Simulation summary

| compound | symmetry | case | functional | remark | result | measured |
|---|---|---|---|---|---|---|
| Cd2Hg2SSe3 | Pm | - | DFT-HSE06 | - | computed widest DOS gap near the Fermi level EF 0.646 eV; computed energy gap between occupied and unoccupied states 0.646 eV | - |
| tetragonal zircon BiVO4 | I41/amd | - | DD-RSH-CAM | - | computed widest DOS gap near the Fermi level EF 4.587 eV; computed energy gap between occupied and unoccupied states 4.587 eV | - |
| ZnGeN₂ | #160 | point defect V_Ge⁰, supercell size: 28 atoms | LAK | - | computed widest DOS gap near the Fermi level EF 0.938 eV; computed energy gap between occupied and unoccupied states 0.000 eV | undoped ZnGeN2 (Pna21): band gap = 3.2 eV |
| Rb₂As₃ | #69 | - | DFT-HSE06 | - | computed widest DOS gap near the Fermi level EF 0.933 eV; computed energy gap between occupied and unoccupied states 0.933 eV | - |
| Ba2MgAs2 | Ibam | Te substituting for As, 1 in 12 | DFT-HSE06 | - | computed widest DOS gap near the Fermi level EF 1.305 eV; computed energy gap between occupied and unoccupied states 0.000 eV | - |
| PbPdF₄ | #140 | point defect Cu_Pd, substituted fraction x = 1/4 | DD-RSH-CAM | - | computed widest DOS gap near the Fermi level EF 5.667 eV; computed energy gap between occupied and unoccupied states 5.667 eV; net magnetic moment of the simulation cell (spin only) 1 Bohr magnetons; maximum site-projected spin moment 0.914 Bohr magnetons | - |
| Na2ScCrO4 | P2/m | - | r2SCAN0 | - | computed widest DOS gap near the Fermi level EF 5.869 eV; computed energy gap between occupied and unoccupied states 5.869 eV; maximum site-projected spin moment 2.652 Bohr magnetons | - |
| Cs₂LuAgCl₆ | #225 | - | r2SCAN+D3(BJ) | - | computed widest DOS gap near the Fermi level EF 4.277 eV; computed energy gap between occupied and unoccupied states 4.277 eV | - |
| MgZn₆O₇ | #160 | point defect Mg_Zn⁰ (site 5 of 6), supercell size: 42 atoms | SOGGA | - | computed widest DOS gap near the Fermi level EF 0.818 eV; computed energy gap between occupied and unoccupied states 0.818 eV | - |
| Mg2PbSnS4 | P2/m | - | mBEEF | - | computed widest DOS gap near the Fermi level EF 1.064 eV; computed energy gap between occupied and unoccupied states 1.064 eV | - |
| CdZnSSe | #115 | point defect P_S, substituted fraction x = 1/8 | DFT-r2SCAN | - | computed widest DOS gap near the Fermi level EF 1.399 eV; computed energy gap between occupied and unoccupied states 0.000 eV | Cd0.5Zn0.5S0.5Se0.5 (wurtzite, P63mc): band gap = 2.45 eV (film, 300 K, optical transmission) |
| NaCaVO4 | Cmcm | Sn substituting for V, 1 in 4 | DFT-HSE06 | - | computed widest DOS gap near the Fermi level EF 4.005 eV; computed energy gap between occupied and unoccupied states 0.000 eV; net magnetic moment of the simulation cell (spin only) 1 Bohr magnetons; maximum site-projected spin moment 0.375 Bohr magnetons | - |
| SrH₁₂O₆Cl₂ | #150 | - | DFT-HSE06 | - | computed widest DOS gap near the Fermi level EF 6.394 eV; computed energy gap between occupied and unoccupied states 6.394 eV | - |
| LiScPtGe | #216 | - | r2SCAN0 | - | computed widest DOS gap near the Fermi level EF 2.193 eV; computed energy gap between occupied and unoccupied states 2.193 eV | - |
| ScIn₂GaN₄ | #8 | point defect Zr_Sc, substituted fraction x = 1/4 | DFT-r2SCAN | - | computed widest DOS gap near the Fermi level EF 1.358 eV; computed energy gap between occupied and unoccupied states 0.000 eV | - |
| rhombohedral double perovskite Ba₂BiTaO₆ | - | point defect Ga_Ta, substituted fraction x = 1/4 | DFT-HSE06 | - | computed widest DOS gap near the Fermi level EF 1.452 eV; computed energy gap between occupied and unoccupied states 0.673 eV | Ba2BiTaO6 (R-3): band gap = 3.2 eV (film, 40 nm, optical absorption) |
| chalcopyrite AgGaTe₂ | - | point defect Y_Ag, substituted fraction x = 1/8 | WC | - | computed widest DOS gap near the Fermi level EF 0.277 eV; computed energy gap between occupied and unoccupied states 0.000 eV | undoped AgGaTe2 (chalcopyrite, I-42d): band gap = 1.32 eV (direct) |
| KCa₂O₆I | #146 | point defect Cs_K, substituted fraction x = 1/4 | DFT-HSE06 | - | computed widest DOS gap near the Fermi level EF 4.486 eV; computed energy gap between occupied and unoccupied states 4.486 eV | - |
| MgPb₂SnSe₄ | #2 | point defect V_Se⁰ (next to 2 Mg, 3 Pb and 1 Sn), supercell size: 32 atoms | DFT-HSE06 | - | computed widest DOS gap near the Fermi level EF 0.794 eV; computed energy gap between occupied and unoccupied states 0.794 eV | - |
| Mg₂AgGaTe₄ | #121 | point defect Al_Ga, substituted fraction x = 1/4 | DFT-HSE06 | - | computed widest DOS gap near the Fermi level EF 2.188 eV; computed energy gap between occupied and unoccupied states 2.188 eV | - |
| Hf₄ZrS₄Se₆ | - | 2D sheet | HISS | - | computed widest DOS gap near the Fermi level EF 1.831 eV; computed energy gap between occupied and unoccupied states 1.831 eV | - |
| MgHgZn₄Te₆ | #8 | point defect Al_Zn (site 1 of 4), 12.5% Al substitution | DFT-HSE06 | - | computed widest DOS gap near the Fermi level EF 1.421 eV; computed energy gap between occupied and unoccupied states 0.000 eV | - |
| Ag2ZnSiS4 | Pc | Ge substituting for Si, 1 in 4 | DFT-HSE06 | - | computed widest DOS gap near the Fermi level EF 2.754 eV; computed energy gap between occupied and unoccupied states 2.754 eV | undoped Ag2ZnSiS4 (monoclinic, Pc): band gap = 3.28 eV (direct) |
| trirutile-type NiTa₂O₆ | - | - | EV93 | - | computed widest DOS gap near the Fermi level EF 1.448 eV; computed energy gap between occupied and unoccupied states 1.448 eV | - |
| Mn₂HfWO₈ | #65 | point defect S_O (next to 2 Mn and 1 W), substituted fraction x = 1/16 | DFT-HSE06 | not the ground state | computed widest DOS gap near the Fermi level EF 2.022 eV; computed energy gap between occupied and unoccupied states 2.022 eV; net magnetic moment of the simulation cell (spin only) 16 Bohr magnetons; maximum site-projected spin moment 3.507 Bohr magnetons | - |
| In₃Al₃As₄Sb₂ | #8 | point defect Sb_In⁰ (next to 3 As and 1 Sb), supercell size: 36 atoms | DFT-HSE06 | - | computed widest DOS gap near the Fermi level EF 0.397 eV; computed energy gap between occupied and unoccupied states 0.397 eV | - |
| Ge₂Bi₂S₂Te₃ | #160 | point defect P_S (next to 3 Bi), substituted fraction x = 1/8 | DFT-HSE06 | doubtful: the moment doesn't fit the electron count, so bands are partly filled on this k-mesh | computed widest DOS gap near the Fermi level EF 0.663 eV; computed energy gap between occupied and unoccupied states 0.000 eV; net magnetic moment of the simulation cell (spin only) 0.750 Bohr magnetons; maximum site-projected spin moment 0.127 Bohr magnetons | - |
| gamma-Y₂Si₂O₇ | #14 | - | AM05 | - | computed widest DOS gap near the Fermi level EF 5.077 eV; computed energy gap between occupied and unoccupied states 5.077 eV | - |
| Ba₅Nb₄O₁₅ | #164 | - | DFT-HSE06 | - | computed widest DOS gap near the Fermi level EF 4.152 eV; computed energy gap between occupied and unoccupied states 4.152 eV | band gap = 3.85 eV (layered perovskite) |
| GeS₂ | #137 | - | DFT (LDA) | - | computed widest DOS gap near the Fermi level EF 0.956 eV; computed energy gap between occupied and unoccupied states 0.956 eV | GeS2 (amorphous): optical gap = 3.2 eV (298 K, approximate) |
| Mg₃Pb₅S₇Se | #8 | - | DFT-HSE06 | - | computed widest DOS gap near the Fermi level EF 0.457 eV; computed energy gap between occupied and unoccupied states 0.457 eV | - |
| rhombohedral KNbO3 | R3m | Sc substituting for Nb, 1 in 7 | r2SCAN-L | - | computed widest DOS gap near the Fermi level EF 2.124 eV; computed energy gap between occupied and unoccupied states 0.000 eV | - |